DFT results

alpha-Ta₂C (P = 3 GPa) was studied in DFT (PBEsol) (remark: without LO-TO splitting), where its highest optical phonon frequency at Γ equals 675 cm^-1.
SiB6 (Pm-3m) was studied in AM05, where its cell volume per atom equals 9.9 Å³ per atom. Measurements on SiB6 (Pm-3m) find a volume of 10.06 Å³/atom (diffraction).